Calculated properties

With DFT (r2SCAN), we obtain for PtRhFe2 [Pmmm, No. 47] a states at Fermi level with spin-orbit coupling of 0.54 per eV per atom and a cohesive energy with spin-orbit coupling of 5.16 eV/atom. Calculations on BiLaCa2O6 [P2_1/c, No. 14] with DFT (r2SCAN) yield a distance to the next valence band of 0.00 eV. With DFT (r2SCAN), we obtain for Bi2CuO4 [I4/mmm] a magnetic moment of 0.00 μB per atom. Calculations on (NH4)2CrF5·6H2O [P-3c1, No. 165] with r²SCAN+U+rVV10 yield an electron density of states mass of 13 m_e, an effective density of conduction states at 300 K of 1.2e+21 per cm³, a distance to the next conduction band of its spin of 0.00 eV, a distance to the conduction bottom of the other spin of 0.40 eV, a hole mass of 15 m_e and a hole density of states mass of 14 m_e. With DFT (r2SCAN), we obtain for GaMg2AgS4 [I-42m, No. 121] a quadrupole coupling size (S) of 12.7 MHz and a highest NQR line (S) of 6.35 MHz. With DFT (r2SCAN), we obtain for NpBiCeN2 [I4mm, No. 107] a nearest neighbours (Np–N) of 2.22 Å, a nearest neighbours (Ce–N) of 2.29 Å and a nearest neighbours (Ce–Bi) of 3.62 Å. Calculations on GaFeCsF6 [C2, No. 5] with r²SCAN+U yield a site moments (Fe) of 3.50 μB. In the lab, Ni2SiO4 (Fd-3m) shows a longitudinal speed of sound of 8.21 km/s (spinel, polycrystal, sample density 5.12 g/cm3), a transverse speed of sound of 4.5 km/s (spinel, polycrystal, sample density 5.12 g/cm3), a mean speed of sound of 4.997 km/s (measured elastic constants) and a Debye temperature of 708 K (single crystal, from elastic constants, mean sound speed from measured single-crystal elastic constants). Calculations on nickel orthosilicate spinel with r²SCAN+U yield a bulk over shear modulus of 2.04, a longitudinal sound speed of 8.35 km/s, a transverse sound speed of 4.54 km/s, a mean sound speed of 5.07 km/s, a Debye temperature of 717 K and a minimum lattice thermal conductivity of 2.2 W/(m K). With DFT (r2SCAN), we obtain for Sn3Ni2Ca3 [Cmcm, No. 63] a mean interband ε2 from 800 to 2500 nm of 23. With hybrid DFT (HSE06), we obtain for Os2KCs3O8 [P-3m1, No. 164] a sizes of the largest moments within atomic spheres (Os) of 0.69 μB and a sizes of the largest moments within atomic spheres (O) of 0.18 μB. Calculations on CaEuBr4 [P2/m] with r²SCAN+rVV10 yield an electron mass within layers of 0.65 m_e, an electron density of states mass of 0.74 m_e, an effective density of conduction states at 300 K of 1.6e+19 per cm³, a distance to the next conduction band of its spin of 0.11 eV, a distance to the conduction bottom of the other spin of 0.31 eV and a hole mass of 27 m_e. Calculations on Ni3Se8 [R-3, No. 148] with DFT (r2SCAN) yield a bulk modulus of 62 GPa. Calculations on IrRh5Zr4 [C2/m, No. 12] with DFT (r2SCAN) yield an absorption of a small sphere in water (400 to 700 nm) of 11 μm²/μm³ and an absorption of a small sphere in water (700 to 1350 nm) of 4.2 μm²/μm³. Calculations on GaNbTa2 [P4/mmm, No. 123] with DFT (r2SCAN) yield an interband ε2 (0.5 eV) of 52, an interband ε2 (0.75 eV) of 39, an interband ε2 (1 eV) of 38, an interband ε2 (1.25 eV) of 39, an interband ε2 (1.5 eV) of 39 and an interband ε2 (2 eV) of 31. Calculations on HfZr3V8 [R3m] with DFT (r2SCAN) yield a magnetic moment of 0.27 μB per atom. Calculations on GaGeS3 [C2/m, No. 12] with r²SCAN+rVV10 yield an elastic constant (C44) of 14.6 GPa, an elastic constant (C55) of 11.5 GPa, an elastic constant (C66) of 10.1 GPa, an elastic constant (C15) of 4.0 GPa, an elastic constant (C25) of 0.7 GPa and an elastic constant (C35) of -4.6 GPa.